Simulation summary

Sn2SbNbO6 (space group P4/mmm) by rSCAN (remark: doubtful: it includes the strain energy of another functional's geometry) → ΔE_f -1.56 eV per atom
YPbPI2 (space group P-6m2, hexagonal), at 6 GPa by PET-OMAD-S+D3(BJ) (machine-learned potential) (remark: without LO-TO splitting) → highest Γ-point phonon frequency 446 cm⁻¹
TaNbCN (space group R3m, rhombohedral) by revTPSS → electronic density of states near the Fermi level (within about 0.2 eV) 0.304 states/eV per atom, average Fermi velocity 7.816 10⁵ m/s
LiC (lithium carbide) (space group Immm, orthorhombic) by MACE-MPA-0 (machine-learned potential) (remark: without LO-TO splitting) → highest Γ-point phonon frequency 1764 cm⁻¹ [lab value: highest zone-centre phonon = 1872 cm⁻¹ (powder, Raman at room temperature)]
CsK2Ni3F9 (cesium potassium nickel fluoride) (space group R-3m, rhombohedral) by PBE+U → volume 15.5 Å^3/atom
W3MoS7Se (space group P3m1, trigonal) by PBE+D3(BJ) → lattice parameter along the a axis 3.167 Å, unit-cell edge length c 24.41 Å, density ρ 7.448 g/cm³, avg. NN distance r_NN 2.416 Å, distance from sulfur to the closest atom in its first coordination shell 2.394 Å, largest S–ligand distance in the first coordination shell 2.410 Å
Mn2AlSb (space group P21), -1% uniaxial strain along [001] by DFT (PBE) → electronic density of states near the Fermi level (within about 0.2 eV) 0.510 states/eV per atom, degree of spin polarisation around E_F -43.87 %, maximum site-projected spin moment 2.355 μB, energy difference ΔE with respect to the unstrained lattice 0.716 meV atom⁻¹, axial stress under uniaxial loading (tensile positive) -1.559 GPa
TiTaW2 intermetallic (space group P-3m1, trigonal), uniaxially strained by +1% along [11-20] by DFT (PBEsol) → lattice parameter along the a axis 4.497 Å, unit-cell edge length c 10.99 Å, density ρ 15.33 g/cm³, avg. NN distance r_NN 2.702 Å, distance from tantalum to the closest atom in its first coordination shell 2.696 Å, largest Ta–ligand distance in the first coordination shell 3.188 Å
HfMoC (hafnium molybdenum carbide) (space group P31m, trigonal) by r2SCAN meta-GGA → electronic density of states near the Fermi level (within about 0.2 eV) 0.522 states/eV per atom
NaNiO2 (space group P21/c), +2% biaxial strain in the (001) plane by DFT (PBEsol) → lattice parameter along the a axis 5.511 Å, cell parameter along the b axis 3.066 Å, unit-cell edge length c 4.979 Å, density ρ 4.708 g/cm³, avg. NN distance r_NN 1.998 Å, distance from sodium to the closest atom in its first coordination shell 2.287 Å [lab value: unstrained NaNiO2 (monoclinic low-temperature form, C2/m): density = 4.72 g/cm³]
ZnIn2Se2Te2 (space group C2, monoclinic) by r2SCAN meta-GGA → average electron effective mass 0.14 m0
MgPbS2 (magnesium lead sulfide) (space group Pmmn, orthorhombic), uniaxially strained by +1% along [100] by DFT (PBEsol) → wavenumber of the lowest-lying optical phonon at the Brillouin zone centre (negative if imaginary) -71.71 cm⁻¹, mean high-frequency relative permittivity 9.605, polarization-averaged long-wavelength refractive index 3.099